First-principles data

monoclinic CdBrCl [Cm, monoclinic] / PBE+D3(BJ) / E_form -1.14 eV/atom
rhombohedral sodium yttrium sulfide [R-3m, rhombohedral] / PBEsol / ε_s 13.2
hexagonal TaNbC2(11-20) surface [P-6m2, hexagonal], 6.1 Å film / PET-OMAD-S (machine-learned potential) / surface formation energy 2.56 J/m2
tetragonal Si4Ge3C [P-42m, tetragonal], neutral Ge-on-Si antisite, under -3% of biaxial strain in the (001) plane, 32-atom cell / PBE / N(E) within ~0.4 eV of E_F 0.121 states/eV per atom
LaAlO3 [Imma], neutral O vacancy (site 1 of 2), 40-atom cell, from the pure elements / PBEsol (remark: doubtful: it includes the strain energy of another functional's geometry) / defect formation energy 6.36 eV
scheelite-type zirconium germanate, neutral vacancy on the Zr sublattice, 24-atom cell, from the pure elements / r²SCAN (remark: doubtful: it includes the strain energy of another functional's geometry) / defect formation energy 18.10 eV
trigonal BaPb2Ti3O9 [P3m1, trigonal] / MACE-MPA-0 (machine-learned potential) / average volume per atom 13.1 Å^3/atom
tetragonal SrNi2As2(101) surface [I4/mmm, tetragonal], 11.6 Å film / rVV10 / work function φ 4.53 eV
bismuth, (11-20) film, about 12 Å thick, with Sn for the outermost Bi / PBE / work function φ 3.96 eV
pyrite-type RuS2 [Pa-3] / SevenNet-0 (machine-learned potential) / average volume per atom 15.1 Å^3/atom; vs experimental value: volume = 14.72 Å³/atom (diffraction)
trigonal Cd2ZnS3 [P3m1, trigonal] / PBE / theoretical widest DOS gap near the Fermi level E_F 1.163 eV / theoretical energy separation between the highest filled and lowest empty states 1.163 eV
In4Se3S [C2/m], sheet, 2 layers / HSE06@PBE / theoretical minimum direct energy gap 1.869 eV
tetragonal HfZrSiGeO8 [I-4m2, tetragonal] / HSE06 (remark: doubtful: it includes the strain energy of another functional's geometry) / mixing enthalpy with respect to I-4m2 HfZrSi2O8 and I-4m2 HfZrGe2O8 7.404 meV/atom
orthorhombic titanium monosilicide(010) surface [Cmmm, orthorhombic], 6.3 Å film / PBE / N(E) within ~0.2 eV of E_F 0.772 states/eV per atom
monoclinic Pt2GeSi [Pm, monoclinic], neutral Ge-on-Si antisite (site 4 of 4), 32-atom cell / PBEsol / N(E) within ~0.4 eV of E_F 0.259 states/eV per atom
monoclinic GaIn2B5N8 [Pm, monoclinic] / PBEsol / VRH shear modulus G 73.77 GPa / isotropic Young's modulus in the Voigt–Reuss–Hill (VRH) scheme 196.7 GPa / highest zone-center phonon frequency of the computed cell 1222 1/cm / Poisson's ratio from the Hill-averaged bulk and shear moduli 0.333 / longitudinal sound velocity v_l (polycrystalline) 7.507 km/s / transverse sound velocity v_t of the polycrystalline aggregate 3.757 km/s